[DD-r²SCANH] RbNaCuP (space group P2₁/m): theoretical widest band gap in the vicinity of the Fermi level = 1.840 eV, theoretical energy of the lowest unoccupied state relative to the highest occupied state = 1.840 eV
[r²SCAN+D3(BJ)] Li3LaAs2 (space group P-3m1), (10-10) surface, 11.2 Å film: surface energy σ = 1.38 J/m2
[MS0] Na2TiF6 (space group P-31m), O substituting for F, 1 in 18: total spin magnetic moment of the cell = 1 μB, largest on-site spin moment = 0.747 μB
[PET-OMAD-S (machine-learned potential)] chalcopyrite ZnGeAs₂ (space group I-42d), Bi_Ge center, 1/8 substitution: ΔE_sub = 1.12 eV
[HSE06] Ta₇Mo (space group I4/mmm), (100) facet, 4.6 Å thick: density of states within about 0.2 eV of the Fermi energy = 1.024 states/eV per atom
[HSE06] ordered Cs₁.₅Rb₀.₂₅K₀.₂₅AuP (space group Cm): V/N = 34.5 Å³/atom
[v2-sregTM] MgTi₂C (space group R3m), (11-20) facet, 9.2 Å thick: electron work function = 3.42 eV
[r²SCAN+rVV10] IrPt₃ (space group Pm-3m), Rh_Ir center, 1/8 substitution: density of states within about 0.4 eV of the Fermi energy = 1.349 states/eV per atom
[PBEsol+DMFT] TlCuMnSe₂ (space group I-4m2), v_Cu× center, 25-atom supercell (remark: not the ground state): maximum dynamically screened moment of a d shell in the paramagnetic state = 4.671 μB, largest equal-time local magnetic moment of any d shell = 4.710 μB
[N12-SX] BeCd₄Se₅ (space group I-4): theoretical bandgap = 1.98 eV
[PBEsol+D3(BJ)] ordered BaCaCdAs₀.₅P₀.₅Bi (space group Cm) (remark: doubtful: it includes the strain energy of another functional's geometry): E_form = -0.90 eV atom⁻¹
[HISS] rock salt NpS, (001) facet, 8.1 Å thick: theoretical bandgap = 0.00 eV
[HSE06] CdP₂ (space group Pna2₁), Cu_P center (site 1 of 2), 1/16 substitution: theoretical widest band gap in the vicinity of the Fermi level = 1.425 eV, theoretical energy of the lowest unoccupied state relative to the highest occupied state = 1.425 eV [observed: undoped CdP2 (P43212): band gap 2.06 eV (single crystal, 300 K)]
[PBEsol] GaBNP, v_N× center in a sheet, 32-atom supercell (remark: doubtful: the result may have an error that comes from the set-up or the analysis): mean radial shift ⟨Δr⟩ of the defect's first neighbours (negative if inward) = -0.308 angstrom
[r²SCAN] LaCN₂F (space group Cmcm): V/N = 13.3 Å³/atom
[MACE-MPA-0 (machine-learned potential)] TaSn₄Se₁₀ (space group P-3m1), v_Se× center (site 4 of 5), 45-atom simulation cell, with respect to the elemental phases (remark: doubtful: it includes the strain energy of another functional's geometry): energy of formation = 0.55 eV
[HISS] PdAg₃ (space group P6₃/mmc), Ag_Pd× center, 24-atom supercell: density of states within about 0.4 eV of the Fermi energy = 0.184 states/eV per atom
[r²SCAN+D3(BJ)] Na₃Ba₃PBi₂ (space group P31m), Pᵢ× center, 27-atom simulation cell, with respect to the elemental phases: energy of formation = 0.22 eV
[r²SCAN] Fr₂TeS₂ (space group Cmc2₁): hole effective mass (harmonic mean over directions) = 5.610 m₀
[PBEsol] Sr₄RuFeO₈ (space group Cmmm), Srᵢ× center, 28-atom supercell: density of states within about 0.4 eV of the Fermi energy = 0.397 states/eV per atom, spin polarization near the Fermi level = 12.12 %, total spin magnetic moment of the cell = 8.76 μB, largest on-site spin moment = 3.107 μB
[r²SCAN] Co₄Pd (space group P-3m1): lowest zone-center optical phonon frequency (negative if imaginary) = 37.65 cm^-1
[rVV10] Sn₂PtS₄Se₂ (space group Cm), two-dimensional structure, 1 ML (remark: doubtful): electron affinity = 5.13 eV
[HSE12s] Pt₅Cu (space group C2/m): density of states within about 0.2 eV of the Fermi energy = 0.721 states/eV per atom
[PBEsol+DMFT] MnIn₂SnO₆ (space group R3): maximum dynamically screened moment of a d shell in the paramagnetic state = 4.831 μB, largest equal-time local magnetic moment of any d shell = 4.848 μB